Crystal  Symmetry  Case  Method  Remark  Result  experiment
SrMgSn2O6  R-3  -  DFT (r2SCAN)  -  computed band-gap energy 3.35 eV  -
cubic Ti$_4$Cu$_2$O  Fd$\bar{3}$m  (111) surface  DFT (r2SCAN)  -  adsorption energy E$_{ads}$ of H at the r2SCAN level -1.31 eV  -
orthorhombic Ni$_9$SiB$_2$  Pnma  -  DFT (r2SCAN)  -  net magnetization 0.00 μB/atom  -
Ag2Se  P212121  -  DFT (r2SCAN)  -  volume 20.1 Å3/atom  volume 19.86 Å³/atom (290 K, diffraction)
BaSi4O9  P321  -  hybrid DFT (HSE06)  -  computed E$_g$^dir 6.45 eV; computed E$_g$ (with SOC) 6.45 eV  -
LaIrSi  P213  -  DFT (r2SCAN)  -  shear modulus of elasticity 24 GPa; modulus of elasticity 67 GPa  -
orthorhombic magnesium metavanadate (MgV$_2$O$_6$)  Pbca  -  r2SCAN+U  -  volume 13.4 Å3/atom  MgV2O6 (C2/m): volume 11.28 Å³/atom (diffraction)
tetragonal Hf$_4$Cu$_3$Sb  I4/mmm  -  DFT (r2SCAN)  -  density ρ 10.86 g cm⁻³; energy relative to competing phases 166 meV per atom; energy of cohesion 5.13 eV atom⁻¹; N(E$_F$) 0.54 per eV per atom  -
orthorhombic Sr$_2$Ni$_2$GeP  Aem2  -  DFT (r2SCAN)  -  net magnetization 0.00 μB/atom  -
orthorhombic Nb$_2$Mo$_3$O$_{14}$  Pmn2$_1$  (010) surface  DFT (r2SCAN)  -  γ$_{surf}$ 0.49 J/m^2  -
monoclinic CaSn(PO$_4$)$_2$  C2/m  -  DFT (r2SCAN)  -  net magnetization 0.00 μB/atom  -
orthorhombic WCoP  Pnma  -  DFT (r2SCAN)  -  shear modulus of elasticity 129 GPa; modulus of elasticity 336 GPa  -
rhombohedral Sc$_3$InHfN$_5$  R3m  -  DFT (r2SCAN)  -  E$_{form}$ -1.69 eV atom⁻¹  -
monoclinic Ba$_7$Cu$_8$HgSi$_{16}$O$_{48}$  C2  -  hybrid DFT (HSE06)  the magnetic order is undecided  largest atomic magnetic moment 0.74 μB; saturation magnetisation μ_0M_s 0.00 T; E(lowest non-FM order) − E(FM) -1.7 meV per magnetic atom  -
Sc4Mg11Si  P21/m  -  DFT (r2SCAN)  -  energy relative to competing phases 65 meV per atom; N(E$_F$) 0.49 per eV per atom  -
orthorhombic Hf$_2$O$_3$S  Pcca  -  DFT (r2SCAN)  -  net magnetization 0.00 μB/atom  -
orthorhombic Hf$_2$GeSi  Pmma  (001) surface  DFT (r2SCAN)  -  γ$_{surf}$ 1.14 J/m^2  -
CdSb2O6  P-31m  (0001) surface  HSE06, as a correction to r2SCAN+rVV10  -  HSE06 ionisation potential (IP) 8.37 eV; E$_{vac}$ − E$_{CBM}$ (HSE06, most stable face) 4.80 eV  -
orthorhombic MgNbWO$_6$  P2$_1$2$_1$2  -  r2SCAN+U  -  volume 11.3 Å3/atom  -
monoclinic AgMg$_2$InS$_4$  Cm  -  DD-RSH-CAM with spin-orbit coupling  -  computed energy by which the lowest direct gap exceeds the band gap with the DD-RSH-CAM functional 0.01 eV  -
orthorhombic Cs$_2$ZnZrSe$_4$  Fddd  -  DFT (r2SCAN)  -  density ρ 2.97 g cm⁻³; energy of cohesion 3.65 eV atom⁻¹  -
trigonal MgInAsTe  P3m1  -  r2SCAN+rVV10  -  density ρ 4.64 g cm⁻³; energy relative to competing phases 56 meV per atom; energy of cohesion 3.15 eV atom⁻¹  -
rhombohedral YZr$_3$N$_4$  R$\bar{3}$m  -  DFT (r2SCAN)  -  shear modulus of elasticity 154 GPa; modulus of elasticity 381 GPa  -
monoclinic YMg$_5$  P2$_1$/m  (10$\bar{1}$) surface  DFT (r2SCAN)  -  γ$_{surf}$ 0.81 J/m^2  -